Computed values

As2 Ba1 Cr2 (I4/mmm) by optB88-vdW -> magnetization M 0.00 μ_B/atom
orthorhombic tridymite (silicon(IV) oxide) (C2221), -1% biaxial strain in the (001) plane by DFT-r2SCAN -> calculated smallest valence-to-conduction band gap at the same k-point 6.391 eV [experiment: unstrained SiO2 (P42/mnm): optical gap = 8.75 eV (single crystal, 290 K, optical absorption threshold)]
Cu1 Pb2 Zr1 (P4/nmm) by DFT-PBEsol -> lowest optical phonon frequency at Γ (imaginary shown as negative) 30.08 cm-1
Al6 Ir2 Pt1 (Pmmm), -1% biaxial strain in the (001) plane by PET-OMAD-S (machine-learned potential) -> ΔE vs. the undeformed cell 3.932 meV/atom, average in-plane stress (tensile positive) -3.811 GPa
Ge2SSe (P21/m), -0.75% uniaxial strain along [010] by GLLB-SC -> electron effective mass 0.27 m_0
PdSeS (Pca21), -2% biaxial strain in the (001) plane by rev-vdW-DF2 -> lattice parameter along the a axis 5.663 Å, unit-cell parameter b 5.571 Å, c 7.736 Å, density 5.918 g/cm^3, average nearest-neighbor distance 2.289 Å, shortest Se–X distance (X in the first shell) 2.269 Å
WMoS2Se2 (P-6m2), +1.2% biaxial strain in the (0001) plane by MACE-MPA-0+D3(BJ) (machine-learned potential) -> ΔE vs. the undeformed cell 4.727 meV/atom, average in-plane stress (tensile positive) 3.188 GPa
Bi1 Br1 Cd2 (P3m1) by SevenNet-0 (machine-learned potential) -> GH 7.16 GPa, Young's modulus E in the Hill approximation 20.06 GPa, elastic constant C11 45.11 GPa, elastic constant C12 35.61 GPa, elastic constant C13 24.39 GPa, elastic constant C33 46.94 GPa